Computed values

- RuOsTe4 (space group P2/m): HSE computed band gap 1.05 eV
- LiPr2Ni2 (space group P4/mbm), (110) surface: RPBE (remark: on (110), next to Li, Ni and Pr) barrier to splitting adsorbed N2 in RPBE 0.68 eV, transition-state energy for splitting N2 in RPBE -0.17 eV, energy of N2's fragments side by side in RPBE -1.67 eV
- CsBH4 (space group F-43m): HSE computed band gap 6.86 eV
- orthorhombic Si$_{2}$O$_{3}$Se(011) slab (space group Ima2): r²SCAN (remark: may be polar) surface energy 1.78 J/m2
- ThAg2As2 (space group P-3m1): r²SCAN shear modulus 34.3 GPa, Young's modulus 91 GPa
- hexagonal Hf$_{5}$Sn$_{2}$B$_{8}$ (space group P$\bar{6}$m2): r²SCAN magnetic moment 0.00 μB/atom
- monoclinic Ac$_{3}$FeAl$_{2}$O$_{9}$(010) slab (space group C2/m): r²SCAN+U surface energy 1.58 J/m2
- hexagonal KLa$_{2}$Te$_{3}$(0001) slab (space group P6$_{3}$/mmc): r²SCAN+rVV10 surface energy 0.47 J/m2
- tetragonal HgZn$_{2}$BeTe$_{4}$ (space group I$\bar{4}$2m): an optimally tuned hybrid (PBE-based) tuned share of exact exchange at short range 31.5 %, spread of the Wannier function that it's tuned on 4.15 Å²
- tetragonal Cd$_{16}$Be$_{3}$PdS$_{20}$ (space group I$\bar{4}$): r²SCANh formation energy -0.82 eV/atom
- tetragonal Mn$_{2}$Co$_{4}$AlSb (space group I4$_{1}$/amd): r²SCAN formation energy -0.28 eV/atom
- W2B (space group I4/m): r²SCAN volume 12.3 Å³/atom [expt.: W2B (I4/mcm): volume 12.26 Å³/atom (diffraction)]
- SrCa3SiTe2 (space group C2): HSE computed band gap 1.57 eV
- cubic Ce$_{3}$N$_{4}$ (space group I$\bar{4}$3d): r²SCAN magnetic moment 0.00 μB/atom
- orthorhombic TlNbO$_{3}$(100) slab (space group Amm2): r²SCAN surface energy 0.58 J/m2
- orthorhombic Mn$_{2}$SiB$_{2}$ (space group Cmmm): r²SCAN volume 9.1 Å³/atom